First-principles data

LiNbO2 [P63/mmc]; r2SCAN+rVV10; E_form -2.65 eV/atom
Sc6O5N [Pmmm]; DFT (r2SCAN); E_form -3.01 eV/atom
Pd5Cu2In2 [Cmcm]; DFT (r2SCAN); E_form -0.41 eV/atom
LiN3 [Pa-3]; DFT (r2SCAN); E_form -0.12 eV/atom; vs lab value: LiN3 (C2/m): formation enthalpy = 0.028 eV/atom (298 K)
K2Ba2Mg7Ga4F24 [Fd-3m]; DFT (r2SCAN); E_form -3.35 eV/atom
Ta2Fe2SnTe [P-4m2]; r2SCAN+rVV10; E_form -0.09 eV/atom
MgBe2Ti4N6 [R3m]; DFT (r2SCAN); E_form -1.62 eV/atom
CePd6O8 [Cmmm]; DFT (r2SCAN); E_form -1.11 eV/atom
Hf3Ti2GeB8 [P-6m2]; DFT (PBEsol); E_form -1.02 eV/atom
gamma-glycine (C2H5O2N) [P31]; r2SCAN+rVV10; E_form -0.64 eV/atom; vs lab value: formation enthalpy = -528.6 kJ/mol, or -0.5479 eV/atom (298.15 K, Active Thermochemical Tables evaluation)
RbTlIn2Se4 [P4/nbm]; r2SCAN+rVV10; E_form -0.89 eV/atom
CsAg2TaTe4 [Pna21]; DFT (r2SCAN); E_form -0.56 eV/atom